Simulation summary

| compound | symmetry | system | method | remark | theoretical band gap [eV] | experiment |
|---|---|---|---|---|---|---|
| InPa2Sb | No. 139 | - | DFT (r2SCAN) | - | 0.00 | - |
| CrLiMgO4V | No. 10 | - | r²SCAN+U | - | 1.70 | - |
| Ni4Sr3Ta3 | No. 57 | - | DFT (r2SCAN) | - | 0.00 | - |
| Ru2SrTe5 | No. 14 | - | DFT (r2SCAN) | - | 0.89 | - |
| phenakite-type BeF4Li2 | - | - | hybrid DFT (HSE06) | - | 10.10 | - |
| Ir7Ni3 | No. 12 | - | DFT (r2SCAN) | - | 0.00 | - |
| BaBe5P4 | No. 82 | - | DFT (r2SCAN) | - | 0.42 | - |
| As2Te3 | Cmc21 | - | hybrid DFT (HSE06) | - | 1.53 | As2Te3 (monoclinic, C2/m): band gap 1.0 eV (0 K) |
| C6ClLa2N6O6Rb | No. 176 | - | hybrid DFT (HSE06) | - | 5.94 | - |
| CuFeRh4O8 | F-43m | - | hybrid DFT (HSE06) | - | 1.53 | - |
| trirutile Bi2MgO6 | - | - | hybrid DFT (HSE06) | - | 1.04 | band gap 1.66 eV (trirutile, powder, UV-Vis diffuse reflectance) |
| ZnNi2O4 | I41/a | - | r²SCAN+U | - | 0.19 | - |
| BiLiMg2Te | No. 160 | - | hybrid DFT (HSE06) | - | 1.55 | - |
| Rb3Sb2Sm | No. 72 | spin polarization neglected | r²SCAN+rVV10 | 4f levels left out | 1.29 | - |
| Cs2SrCdI6 | P21/c | - | hybrid DFT (HSE06) | - | 3.53 | - |
| BLaMn | No. 129 | - | r²SCAN+rVV10 | - | 0.00 | - |
| Al8Fe3Mn | No. 136 | - | DFT (r2SCAN) | - | 0.00 | - |
| Ta3Fe2Si | Cmcm | - | DFT (r2SCAN) | - | 0.00 | - |
| Cu2MnO6Ti | No. 73 | - | r²SCAN+U | - | 0.78 | - |
| MoN5Sc3 | No. 12 | - | DFT (r2SCAN) | - | 0.75 | - |
| AgBr3Co | No. 161 | - | hybrid DFT (HSE06) | - | 3.10 | - |
| orthorhombic CaCl2 | No. 58 | - | hybrid DFT (HSE06) | - | 7.03 | band gap 10.5 eV (single crystal, XPS and quantum yield) |
| BiInTe | No. 11 | spin polarization neglected | r²SCAN+rVV10 | - | 0.76 | - |
| ordered Cs0.25K0.5Li0.25Ge0.5Si0.5 | No. 62 | start: r²SCAN | GW (G0W0@r²SCAN) | - | 2.39 | - |
| La6NV | No. 13 | - | DFT (r2SCAN) | - | 0.00 | - |
| Ir3U2V | No. 194 | - | DFT (r2SCAN) | - | 0.00 | - |
| K3DyF6 | R3m | - | DFT (r2SCAN) | 4f levels left out | 4.60 | - |
| CuSe3Tl2Y | No. 194 | - | hybrid DFT (HSE06) | - | 1.14 | - |
| HoCu2O4 | C2/c | - | hybrid DFT (HSE06) | 4f levels left out | 2.10 | - |
| B5Os6 | No. 194 | spin polarization neglected | DFT (r2SCAN) | - | 0.00 | - |
| CdF4Na4O | No. 123 | - | GW (G0W0@HSE06) | - | 3.03 | - |
| GeSeS3 | I-42m | - | r²SCAN+rVV10 | - | 1.74 | - |